DFT results

- AuCs₂P in Cmcm: r2SCAN+rVV10 formation energy -0.59 eV per atom
- ThTl2PbPo4 in P2/m: r2SCAN+rVV10 formation energy -0.60 eV per atom
- Ru₂CoCaB₂ in Cmmm: PBE formation energy -0.27 eV per atom
- Sc₂O₂S in P3̄m1: r2SCAN formation energy -3.34 eV per atom [experimental value: Sc2O2S (hexagonal, P63/mmc): formation enthalpy -1828 kJ/mol (298 K)]
- HgLi₂O₂ in I4/mmm: r2SCAN formation energy -1.48 eV per atom
- Ir₅ReBaP₂ in P4/mmm: r2SCAN formation energy -0.64 eV per atom
- RuBr₃ in Pmmn: r2SCAN+rVV10 formation energy -0.41 eV per atom [experimental value: RuBr3 (phase not stated): formation enthalpy -138 kJ/mol (298.15 K)]
- Rb₂Te₅ in C2/m: r2SCAN+rVV10 formation energy -0.64 eV per atom
- HBO₂ in Cc: r2SCAN+rVV10 formation energy -1.99 eV per atom [experimental value: HBO2 (III, orthorhombic, Pnma): formation enthalpy -790.86 kJ/mol (298 K, alternative value)]
- Co₄RbO₈ in P6₃/mmc: r2SCAN formation energy -1.30 eV per atom
- Ni₃Ti₃BP₂ in P6̄2m: r2SCAN formation energy -0.95 eV per atom
- AgTlTe in Pnma: r2SCAN+rVV10 formation energy -0.24 eV per atom [experimental value: formation enthalpy -63.59 kJ/mol (298 K, EMF)]
- Lu₂TlAsSe₂ in P3̄m1: rev-vdW-DF2 formation energy -1.39 eV per atom
- Ba₃Sb₂B₂Se₈ in C2/m: r2SCAN+rVV10 formation energy -1.10 eV per atom
- LuHTe in Pnma: r2SCAN+rVV10 formation energy -1.13 eV per atom
- ZnLi₂O₂ in I2₁2₁2₁: r2SCAN formation energy -1.82 eV per atom
- HgTeI₆ in P1: PBE formation energy -0.17 eV per atom
- Mo₂Mn₃F₁₂ in R3̄: r2SCAN formation energy -2.69 eV per atom
- CsP2O4N in Cm: r2SCAN formation energy -2.00 eV per atom
- TaRb₃Te₄ in Cmcm, no spin: r2SCAN+rVV10 formation energy -0.94 eV per atom
- Mo₂AlKO₈ in P3̄m1: r2SCAN formation energy -2.44 eV per atom
- RuUKO₆ in F4̄3m: r2SCAN formation energy -2.20 eV per atom
- Al₄Tl₂Te₉ in P1̄: r2SCAN+rVV10 formation energy -0.47 eV per atom
- NaOsO3 in R-3, no spin: r2SCAN formation energy -1.35 eV per atom